First-principles data

Q: What does r²SCANh give for CaCd₁₅Be₈O₂₄ (P1)?
A: The magnetic moment is 0.00 μB per atom.

Task: estimate the r²SCANh result for BiSc₇Al₂₄N₃₂ (Cmm2).
Answer: formation energy -1.47 eV per atom

Q: What does r2SCAN meta-GGA give for the (100) pyrite-type PtAs₂ surface?
A: The IP is 5.26 eV.

Task: estimate the r2SCAN meta-GGA result for the (201̄) AgAu₅ surface (Cm).
Answer: hydrogen adsorption energy calculated with the r²SCAN functional 0.00 eV, r2SCAN E_ad(OOH) 4.131 eV and ΔE(H*) − ΔE(OOH*) computed with r2SCAN -4.13 eV

Q: What does QSGW with the vertex give for Ca₂GeO₄ (Fd3̄m)?
A: The bandgap E_g (QSGW + vertex) is 6.34 eV and the vertex-corrected QSGW direct band gap is 6.34 eV.

Q: What does the study of adsorption in BEEF-vdW (on RPBE's structures) give for the (010) surface of MoAlB MAB phase (Cmcm) (slab: large)?
A: The σ_BEEF-vdW(ΔE_ads(C)) is 0.27 eV, the σ_BEEF-vdW(ΔE_ads(O)) is 0.36 eV and the spread of the difference between the C* and O* binding energies across the BEEF-vdW ensemble is 0.46 eV.

Task: estimate the r²SCAN+rVV10 result for Zr₄SnS₈ (R3̄m).
Answer: formation energy -1.60 eV per atom

When MnSb2O6 (P-31m) is measured, the volume is 12.16 Å³/atom (298 K, diffraction).
Task: estimate the r²SCAN+rVV10 result for rosiaite-type MnSb₂O₆.
Answer: cell volume per atom 12.0 Å^3/atom

Q: What does r2SCAN meta-GGA give for the (013) ZrFeCo surface (Imma)?
A: The E_surf is 2.28 J/m2.

Task: estimate the r2SCAN meta-GGA result for Li₂MnSnO₄ (I4̄m2).
Answer: calculated bandgap energy 0.54 eV

Q: What does r2SCAN meta-GGA give for the (11-1) surface of PrCuSe2 (P21/c) (remark: 4f levels left out)?
A: The IP is 5.09 eV.

Q: What does r²SCAN+rVV10 give for SrMgAg₂ (Pnma)?
A: The average surface energy of the equilibrium crystal shape is 0.804 J/m2, the surface area fraction of the dominant form on the equilibrium crystal shape is 27 %, the flatness of the equilibrium crystal shape is 1.03, the equilibrium crystal shape (ECS) elongation is 1.13, the sphericity Ψ of the equilibrium particle shape is 0.96 and the formation energy of a 5 nm nanoparticle is -0.033 eV per atom.

Task: estimate the r2SCAN meta-GGA result for AgZn₂InS₄ (I4̄2m).
Answer: cell volume per atom 21.9 Å^3/atom

Q: What does r²SCAN, against HSE06's band edges give for interstitial zinc in LaBiO₃ (R3c)?
A: The donor transition level below the conduction band minimum is 2.00 eV, the acceptor level above the VBM is 3.00 eV and the energy separation between the deepest defect level and the nearest band edge is 2.00 eV.

Task: estimate the r2SCAN meta-GGA result for cubic CoGe.
Answer: cell volume per atom 12.1 Å^3/atom

Task: estimate the r2SCAN meta-GGA result for a dilute Mn impurity in Ni₇PdSi₈ (P1̄).
Answer: enthalpy of solution of Mn -0.49 eV, dissolution energy of manganese at saturation 0.15 eV and misfit volume of Mn -4.7 Å^3

Q: What does the study of adsorption in HSE06+D4 (starting from r²SCAN+rVV10's structures) give for the (001) ZrCl₃ surface (C2/m)?
A: The E_ads of CO (HSE06+D4) is -0.09 eV.

Task: estimate the r2SCAN meta-GGA result for Mo6Ni7 (R-3m).
Answer: formation energy -0.01 eV per atom

Task: estimate the r2SCAN meta-GGA result for a neutral N vacancy in Sc4HfN5 (I4/m) (N-rich).
Answer: E_form 4.50 eV

Task: estimate the r2SCAN meta-GGA result for Sc₂ZnN (P6₃/mmc).
Answer: average surface energy of the equilibrium crystal shape 1.22 J/m2, surface area fraction of the dominant form on the equilibrium crystal shape 59 %, flatness of the equilibrium crystal shape 1, equilibrium crystal shape (ECS) elongation 1.44, sphericity Ψ of the equilibrium particle shape 0.92 and formation energy of a 5 nm nanoparticle -0.973 eV per atom

In the lab, SnB2O3F2 (P31m) shows a band gap of 5.1 eV (powder, UV-vis reflectance).
Q: What does G₀W₀@r²SCAN give for SnB₂O₃F₂ (P31m)?
A: The calculated E_g (G0W0) is 7.27 eV.

Q: What does r2SCAN meta-GGA give for the (13̄1) Ti₂ON₂ surface (P1)?
A: The E_surf is 1.24 J/m2.

Task: estimate the r2SCAN meta-GGA result for Sr₂₃CaHf₄O₃₂ (Cmmm).
Answer: B_0 94 GPa

Measurements on CdO (cubic, Fm-3m) find a cohesive energy of 3.1916 eV per atom (0 K). Measurements on CdO (rock-salt, Fm-3m) find a density of 8.2 g/cm³.
Task: estimate the r2SCAN meta-GGA result for wurtzite CdO.
Answer: mass density 6.56 g cm⁻³ and cohesive energy per atom 3.13 eV per atom

Task: estimate the r2SCAN meta-GGA result for a dilute Pt impurity in Ti₃Si (P6₃/mmc).
Answer: enthalpy of solution of Pt -2.29 eV, dissolution energy of platinum at saturation 0.49 eV and misfit volume of Pt 2.8 Å^3

Task: estimate the DFT (PBEsol) result for TiAg₃ (P4/nmm).
Answer: magnetic moment 0.00 μB per atom

Q: What does r2SCAN meta-GGA give for TiFe₅ (Cmmm)?
A: The formation energy is -0.08 eV per atom.

Task: estimate the r²SCAN+rVV10 result for K7Al2Sb5 (P21/m).
Answer: formation energy -0.56 eV per atom

Task: estimate the r2SCAN meta-GGA result for Pr2Cu2Cd (C2/m).
Answer: modulus of rigidity (G) 18 GPa and elastic modulus 48 GPa

Q: What does BEEF-vdW, on RPBE's structures give for the (110) YNi₄Si surface (Cmmm)?
A: The O adsorption energy (BEEF-vdW) is -2.26 eV, the C adsorption energy (BEEF-vdW) is 1.48 eV and the E_ads(C) − E_ads(O) (BEEF-vdW) is 3.74 eV.

Q: What does DD-r²SCANH with spin-orbit coupling give for CdGeAsP (I2₁2₁2₁)?
A: The calculated bandgap energy is 1.00 eV.

Q: What does RPBE give for Ti₂NbSi (Cmcm) (remark: −3.21 eV on another face)?
A: The E_ads(O) from RPBE is -2.771 eV.